## YBi₁₆Sc₁₅O₄₈ (#146)
r²SCANh results
magnetization M: 0.00 μB/atom

## Ir2Pd (Immm), (110) surface
DFT (r2SCAN) results
H adsorption energy (r2SCAN): -0.58 eV
O adsorption energy (r2SCAN): 0.68 eV
r2SCAN adsorption energy of H relative to that of O: -1.26 eV

## TaCo₂Al₅ (#139)
DFT (r2SCAN) results
ρ_calc: 6.68 g cm⁻³
energy relative to competing phases: 25 meV/atom
cohesive energy (E_coh): 4.85 eV atom⁻¹
density of states at the Fermi energy: 0.14 per eV per atom

## Zr₇As₄ (#12)
DFT (r2SCAN) results
mean atomic volume: 20.0 Å³ per atom

## MnNi₃Ge₂ (#194), (101̄3) facet
DFT (r2SCAN) results
surface energy: 1.38 J/m^2

## Bi₈In₃Nb₄SbO₂₈ (#10)
hybrid DFT (HSE06) results
ΔHf: -1.69 eV atom⁻¹

## Sr₃Ga₄ (#71)
DFT (r2SCAN) results
ΔHf: -0.53 eV atom⁻¹

## LiMnO(AsO₄) (#2)
r²SCAN+U+rVV10 results
ΔHf: -1.78 eV atom⁻¹

## Lu17Al6MoO36 (P1)
DFT (r2SCAN) results
mean sound velocity (Debye average): 3.38 km/s
maximum speed of sound in any direction: 6.16 km/s
minimum acoustic velocity v_min over all propagation directions: 2.69 km/s
polycrystalline acoustic impedance: 49.3 MRayl
minimum lattice thermal conductivity at room temperature (Cahill model): 1.07 W/(m K)

## InGa₄Sb₅ (#160), point defect Cr(In)
r²SCAN+rVV10, against HSE06's band edges results
acceptor energy level EA measured from the top of the valence band: 0.31 eV
deepest defect level measured from the nearest band edge: 0.14 eV

## K2TcBr4Cl2 (I4/mmm)
r²SCAN+rVV10 results
ρ_calc: 3.64 g cm⁻³
energy relative to competing phases: 7 meV/atom
cohesive energy (E_coh): 3.31 eV atom⁻¹

## cadmium orthophosphate (#14)
DFT (r2SCAN) results
magnetization M: 0.00 μB/atom

## MgZr₃ (#221)
DFT (r2SCAN) results
mean atomic volume: 22.5 Å³ per atom

## CoAl₂ (#227), point defect Hᵢ
revTPSS results
change in total magnetic moment of the cell on adding one H atom: 0.00 μ_B

## NdTeSe₂ (#63)
hybrid DFT (HSE06) results
remark: 4f levels left out
calculated band gap Eg: 0.00 eV

## Sr₃Ga₂O₆ (#12)
HSE06 with spin-orbit coupling where it matters, over all directions results
me*: 0.36 mₑ

## HfPdSi (#62), (101) facet
DFT (r2SCAN) results
work function: 3.93 eV

## Ba₂Zr₇O₁₆ (#148)
DD-r²SCANH with spin-orbit coupling results
DD-r²SCANH direct–fundamental gap difference Eg,dir − Eg: 0.23 eV

## KNbS2 (P63/mmc)
DFT (r2SCAN) results
mean atomic volume: 20.1 Å³ per atom
experimental value: volume = 19.65 Å³/atom (diffraction)

## MgTiPt₂ (#225), (110) facet
DFT (r2SCAN) results
surface energy: 1.33 J/m^2

## ScAlO3 perovskite (Pnma), (100) surface
DFT (r2SCAN) results
surface energy: 1.82 J/m^2

## CdAlSbTe (#25)
HSE06+D3 results
ΔHf: -0.26 eV atom⁻¹

## Sc₁₅Ta₁₆O₆₀(AsO₄) (#5)
hybrid DFT (HSE06) results
bandgap calculated with spin–orbit coupling (SOC): 4.25 eV

## half-Heusler LiInSn
DFT (r2SCAN) results
magnetization M: 0.00 μB/atom